Simulation summary

formula; space group; experiment; method; remark; result
cubic AlFeMn2; F-43m; -; DFT (r2SCAN); -; volume per atom 13 A^3/atom
L10 PtNi; P4/mmm; Ni0.5Pt0.5 (alloy, Fm-3m): ordered moment = 0.28 μB (for Ni, magnetic diffuse neutron scattering); DFT (LDA); -; "DOS near E_F (about ±0.4 eV) 1.681 states/eV per atom; spin polarization ratio near the Fermi energy -24.43 %; largest atomic spin magnetic moment 0.588 μ_B"
ScPt2Ag; P4/mmm; -; PET-OMAD-S (machine-learned potential); doubtful: the cell is unstable against strain in DFT; "single-crystal elastic constant C11 161.7 GPa; single-crystal elastic constant C12 179.8 GPa; single-crystal elastic constant C13 119.2 GPa; single-crystal elastic constant C33 241.5 GPa; single-crystal elastic constant C44 71.07 GPa"
trigonal PbGaIO6; P312; -; DFT-PBEsol; -; electron effective mass m* 0.48 m_0
monoclinic In6Hg3Hf2La; C2/m; -; SOGGA; -; DOS near E_F (about ±0.4 eV) 0.401 states/eV per atom
orthorhombic InZnLa2; Pmm2; -; r2SCAN+rVV10; -; "DOS near E_F (about ±0.2 eV) 0.735 states/eV per atom; average Fermi velocity 2.935 10⁵ m/s"
monoclinic GaYI4; C2/m; -; rev-vdW-DF2; doubtful: it includes the strain energy of another functional's geometry; heat of formation -1.4 eV atom⁻¹
triclinic ZrNa2Li2S3Se; P1; -; DFT-PBEsol; "doubtful: it relaxed to a cell whose proportions differ from the given one's by over 8%; without LO-TO splitting"; maximum zone-center phonon frequency (no LO-TO splitting) 388 cm⁻¹
TaWAl2; Pm; -; OFR2; -; volume per atom 16 A^3/atom
hexagonal TaVCO; P-6m2; -; hybrid DFT (HSE06); doubtful: it includes the strain energy of another functional's geometry; heat of formation -0.8 eV atom⁻¹
MgCd3Te4; R3m; -; hybrid DFT (HSE06); -; calculated band gap 1.8 eV
SnPtS2Se2; P3m1; -; QSGW; -; calculated band gap 1.2 eV